Ag2Sb2SeS5 (space group Cm, No. 8), pressurized to 6 GPa by DFT (PBEsol) -> volume 20.5 Å³ per atom
CoAlGe (space group P4/nmm) by MACE-MPA-0 (machine-learned potential) -> volume 15.0 Å³ per atom
TaAg8 (space group I4/mmm, No. 139) by GFN1-xTB (tight binding) -> volume 18.4 Å³ per atom
Sr3CuTiO6 (space group C2/c, No. 15) by PET-OMat-S (machine-learned potential) -> volume 14.1 Å³ per atom
PtCu6Al7 (space group P2/m, No. 10) by hybrid DFT (HSE06) -> volume 13.5 Å³ per atom
Mo2O2ICl7 (space group P1), at 2 GPa by r2SCAN+rVV10 -> volume 21.9 Å³ per atom
Cd3SnS2Se2 (space group Pmm2, No. 25) by optB86b-vdW -> volume 22.6 Å³ per atom
Zr4Au4AlGa3 (space group P-43m, No. 215), under uniaxial strain of +3% in the [001] direction by DFT (r2SCAN) -> volume 20.7 Å³ per atom
CrFe2Al (space group F-43m, No. 216) by r2SCAN-L -> volume 12.4 Å³ per atom
GaAl6NP6 (space group Cm, No. 8) by DFT (r2SCAN) -> volume 18.6 Å³ per atom
CaCu2O3 (space group Pmmn), +0.5% biaxial strain in the (001) plane by MACE-MPA-0 (machine-learned potential) -> volume 12.8 Å³ per atom
Sc2MnTiO6 (space group R3, No. 146) by DFT (PBEsol) -> volume 11.1 Å³ per atom
Mn2Fe3Ni2 (space group I4mm), -1% biaxial strain in the (110) plane by MEAM (force field) -> volume 11.7 Å³ per atom
Zr8OsRu (space group P-1, No. 2), under uniaxial strain of -0.8% in the [001] direction by DFT (r2SCAN) -> volume 20.7 Å³ per atom
RbKSrCr2O8 (space group R3m, No. 160), under biaxial strain of +3% in the (0001) plane by r2SCAN+rVV10 -> volume 15.7 Å³ per atom
Sc3PtCu2 (space group P4/mmm) by MACE-MPA-0 (machine-learned potential) -> volume 17.5 Å³ per atom
Hf4Ag3PdCu4 (space group Fmm2, No. 42) by DFT (PBEsol) -> volume 16.1 Å³ per atom
Gd4BiSbS4 (space group P4/mmm, No. 123) by MACE-MPA-0 (machine-learned potential) -> volume 26.9 Å³ per atom
AlHf2NbO8 (space group I-4m2, No. 119) by MACE-MPA-0+D3(BJ) (machine-learned potential) -> volume 12.3 Å³ per atom
Ag5SbS4 (space group C2/m, No. 12) by SOGGA -> volume 18.9 Å³ per atom [measured: Ag5SbS4 (Cmc21): volume = 21.06 Å³/atom (diffraction)]
beta-acetonitrile (C2H3N) (space group Cmc21) by r2SCAN+D3(BJ) -> volume 9.5 Å³ per atom [measured: volume = 10.74 Å³/atom (206 K, diffraction)]
Ca2Pd4AgSb3 (space group P-4m2, No. 115) by PET-OMat-S (machine-learned potential) -> volume 22.3 Å³ per atom
MgLa2Zn3Al4 (space group P-4m2, No. 115) by DFT (r2SCAN) -> volume 20.8 Å³ per atom
L11 PtCu (space group R-3m), +0.8% biaxial strain in the (10-10) plane by DFT (PBEsol) -> volume 13.5 Å³ per atom
C16H4Br4N4 (space group P-1, No. 2), under biaxial strain of +3.6% in the (100) plane by rVV10 -> volume 13.9 Å³ per atom
TiMoCo6 (space group I4/mmm, No. 139) by SevenNet-0 (machine-learned potential) -> volume 11.7 Å³ per atom
KLaNb2O6 (space group C2/m, No. 12) by SevenNet-l3i5+D3(BJ) (machine-learned potential) -> volume 18.0 Å³ per atom
Fe2Ir (space group C2/m, No. 12) by DFT (r2SCAN) (remark: doubtful) -> volume 12.9 Å³ per atom
Li2ZnSiS4 (space group I-4, No. 82) by DFT (r2SCAN) -> volume 19.4 Å³ per atom
Sc4ZrS (space group C2/c), at 1 GPa by DFT (PBEsol) -> volume 21.7 Å³ per atom
A15 V3Sn (space group Pm-3n, No. 223), under biaxial strain of -0.5% in the (111) plane by hybrid DFT (HSE06) -> volume 14.8 Å³ per atom [measured: unstrained V3Sn (Pm-3n): volume = 15.35 Å³/atom (diffraction)]
Zn7HgSe7Te (space group P3m1, No. 156) by hybrid DFT (HSE06) -> volume 24.6 Å³ per atom